{"compound": "InMn₂Rh₃", "space_group": "P4/mmm", "method": "GGA-PBEsol", "lattice parameter a [Å]": 3.051, "c [Å]": 9.216, "calculated density [g/cc]": 10.32, "⟨dNN⟩ [Å]": 2.622, "shortest In–neighbor distance in the first coordination shell [Å]": 2.754, "longest In bond length in the first coordination shell [Å]": 3.150}
{"compound": "O₅Pb₂Pd₃", "space_group": "Cmmm", "system": "external pressure of 15 GPa", "method": "r2SCAN meta-GGA", "lattice parameter a [Å]": 4.024, "calculated density [g/cc]": 10.42, "⟨dNN⟩ [Å]": 2.114}
{"compound": "Au₄ScSr₂YZn₄", "space_group": "C2/m", "method": "r2SCAN meta-GGA", "lattice parameter a [Å]": 17.00, "b lattice parameter [Å]": 4.512, "c [Å]": 7.833, "calculated density [g/cc]": 8.460, "⟨dNN⟩ [Å]": 2.789, "cell angle beta (conventional cell) [deg]": 117.4}
{"compound": "Al₂NP", "space_group": "R3m", "system": "external pressure of 8 GPa", "method": "r2SCAN meta-GGA", "lattice parameter a [Å]": 3.382, "c [Å]": 17.11, "calculated density [g/cc]": 2.908, "⟨dNN⟩ [Å]": 1.992}
{"compound": "CGd₂N₂O₂", "space_group": "P3̄m1", "system": "+0.75% (0001) biaxial strain", "method": "GGA-PBEsol", "lattice parameter a [Å]": 3.781, "c [Å]": 8.115, "calculated density [g/cc]": 6.388, "⟨dNN⟩ [Å]": 1.824, "shortest C–neighbor distance in the first coordination shell [Å]": 1.234, "longest C bond length in the first coordination shell [Å]": 1.234, "experiment": "unstrained CGd2N2O2 (P-3m1): a = 3.781 Å (powder X-ray diffraction)"}
{"compound": "CrTi2NbN4", "space_group": "Cm", "system": "spins parallel", "method": "GGA-PBEsol", "lattice parameter a [Å]": 5.197, "b lattice parameter [Å]": 3.000, "c [Å]": 9.779, "calculated density [g/cc]": 6.568, "⟨dNN⟩ [Å]": 2.083}
{"compound": "PdPt₅S₁₂", "space_group": "C2/m", "system": "-0.8% [100] uniaxial strain", "method": "r2SCAN+D3(BJ)", "lattice parameter a [Å]": 6.071, "b lattice parameter [Å]": 10.63, "c [Å]": 10.81, "calculated density [g/cc]": 7.104, "⟨dNN⟩ [Å]": 2.380, "shortest Pd–neighbor distance in the first coordination shell [Å]": 2.383}
{"compound": "Zr3PO", "space_group": "R-3", "system": "R-3 order with 25% unlike pairs", "method": "r2SCAN meta-GGA", "lattice parameter a [Å]": 5.923, "c [Å]": 17.17, "calculated density [g/cc]": 6.123, "⟨dNN⟩ [Å]": 2.322}
{"compound": "Ag₂CuNiO₄", "space_group": "P2/m", "system": "+0.5% (001) biaxial strain", "method": "r2SCAN meta-GGA", "lattice parameter a [Å]": 5.085, "b lattice parameter [Å]": 2.977, "c [Å]": 6.395, "calculated density [g/cc]": 7.203, "⟨dNN⟩ [Å]": 1.968, "shortest Ag–neighbor distance in the first coordination shell [Å]": 2.066}
{"compound": "MgPb₅Se₃Te₃", "space_group": "P3m1", "method": "HSE06 hybrid DFT", "lattice parameter a [Å]": 4.395, "c [Å]": 21.73, "calculated density [g/cc]": 7.673, "⟨dNN⟩ [Å]": 3.083, "shortest Pb–neighbor distance in the first coordination shell [Å]": 3.079, "longest Pb bond length in the first coordination shell [Å]": 3.220}
{"compound": "Ti₂C (dititanium carbide)", "space_group": "P3̄m1", "method": "r2SCAN meta-GGA", "lattice parameter a [Å]": 3.059, "c [Å]": 4.915, "calculated density [g/cc]": 4.491, "⟨dNN⟩ [Å]": 2.113}
{"compound": "Ag₂Al₅Co₂Pt", "space_group": "C2/m", "method": "GGA-PBEsol", "remark": "doubtful", "lattice parameter a [Å]": 13.11}
{"compound": "Zr₂Si (dizirconium silicide)", "space_group": "I4/mcm", "method": "r2SCAN meta-GGA", "lattice parameter a [Å]": 6.632, "c [Å]": 5.292, "calculated density [g/cc]": 6.008, "⟨dNN⟩ [Å]": 2.768, "shortest Zr–neighbor distance in the first coordination shell [Å]": 2.829, "longest Zr bond length in the first coordination shell [Å]": 3.536, "experiment": "a = 6.568 Å (CuAl2 type), density = 6.04 g/cm³ (Al2Cu type)"}
{"compound": "Bi₈PdRh₂Zn", "space_group": "I4/mmm", "method": "GGA-PBEsol", "lattice parameter a [Å]": 6.723, "c [Å]": 13.50, "calculated density [g/cc]": 11.15, "⟨dNN⟩ [Å]": 2.891}
{"compound": "BiNi2GaO6", "space_group": "R3", "method": "HSE06 hybrid DFT", "lattice parameter a [Å]": 5.134, "c [Å]": 13.97, "calculated density [g/cc]": 7.686, "⟨dNN⟩ [Å]": 1.942, "shortest Ni–neighbor distance in the first coordination shell [Å]": 1.850, "longest Ni bond length in the first coordination shell [Å]": 2.178}
{"compound": "B₄Mn₂W", "space_group": "Immm", "system": "+1.5% (010) biaxial strain", "method": "GGA-PBEsol", "lattice parameter a [Å]": 3.044, "b lattice parameter [Å]": 3.033, "c [Å]": 12.95, "calculated density [g/cc]": 9.364, "⟨dNN⟩ [Å]": 1.975, "shortest W–neighbor distance in the first coordination shell [Å]": 2.342}
{"compound": "Cd3HgS2Se2", "space_group": "R3m", "system": "+1.6% biaxial strain in the (11-20) plane", "method": "HSE06 hybrid DFT", "lattice parameter a [Å]": 4.295, "c [Å]": 42.46, "calculated density [g/cc]": 5.668, "⟨dNN⟩ [Å]": 2.606, "shortest Cd–neighbor distance in the first coordination shell [Å]": 2.572, "longest Cd bond length in the first coordination shell [Å]": 2.687}
{"compound": "AlAsIn₃P₃", "space_group": "Cm", "system": "+2.4% (010) biaxial strain", "method": "r2SCAN meta-GGA", "lattice parameter a [Å]": 8.472, "b lattice parameter [Å]": 8.139, "c [Å]": 7.313, "calculated density [g/cc]": 4.347, "⟨dNN⟩ [Å]": 2.480, "shortest Al–neighbor distance in the first coordination shell [Å]": 2.399}
{"compound": "Pb₆SSe₄Te", "space_group": "P3m1", "system": "+1.2% (0001) biaxial strain", "method": "HSE06 hybrid DFT", "lattice parameter a [Å]": 4.430, "c [Å]": 21.19, "calculated density [g/cc]": 7.923, "⟨dNN⟩ [Å]": 3.090, "shortest S–neighbor distance in the first coordination shell [Å]": 3.030, "longest S bond length in the first coordination shell [Å]": 3.030}
{"compound": "C7H9NO2S", "space_group": "P1", "method": "r2SCAN+D3(BJ)", "lattice parameter a [Å]": 5.007, "b lattice parameter [Å]": 8.175, "c [Å]": 9.680, "calculated density [g/cc]": 1.506, "⟨dNN⟩ [Å]": 1.160, "shortest C–neighbor distance in the first coordination shell [Å]": 1.081, "experiment": "a = 5.156, b = 8.325, c = 9.858 Å (single crystal, 295 K, single-crystal X-ray diffraction, on the paper's own axes)"}
{"compound": "AsKO₆Sn₂", "space_group": "Amm2", "system": "external pressure of 6 GPa", "method": "r2SCAN meta-GGA", "lattice parameter a [Å]": 7.960, "b lattice parameter [Å]": 5.609, "c [Å]": 5.791, "calculated density [g/cc]": 5.746, "⟨dNN⟩ [Å]": 2.032, "mean Sn-site bond distance (CN = 6) [Å]": 2.035}
{"compound": "Cr₂C (dichromium carbide)", "space_group": "Fddd", "system": "-1.5% (001) biaxial strain", "method": "r2SCAN meta-GGA", "lattice parameter a [Å]": 4.032, "b lattice parameter [Å]": 7.249, "c [Å]": 14.17, "calculated density [g/cc]": 7.439, "⟨dNN⟩ [Å]": 2.098, "shortest C–neighbor distance in the first coordination shell [Å]": 2.074}
{"compound": "CrB-type tungsten monoboride", "system": "-0.8% [010] uniaxial strain", "method": "r2SCAN meta-GGA", "lattice parameter a [Å]": 3.170, "b lattice parameter [Å]": 8.382, "c [Å]": 3.106, "calculated density [g/cc]": 15.66, "⟨dNN⟩ [Å]": 2.097, "shortest W–neighbor distance in the first coordination shell [Å]": 2.325, "experiment": "WB (oC8, Cmcm): a = 3.19 Å (on the paper's own axes); unstrained WB (β, Cmcm): density = 16 g/cm³"}
{"compound": "Al₈Fe₉In₄", "space_group": "P1", "system": "+0.75% (100) biaxial strain", "method": "GGA-PBEsol", "lattice parameter a [Å]": 6.293, "b lattice parameter [Å]": 6.537, "c [Å]": 7.996, "calculated density [g/cc]": 6.456, "⟨dNN⟩ [Å]": 2.476, "shortest In–neighbor distance in the first coordination shell [Å]": 2.549}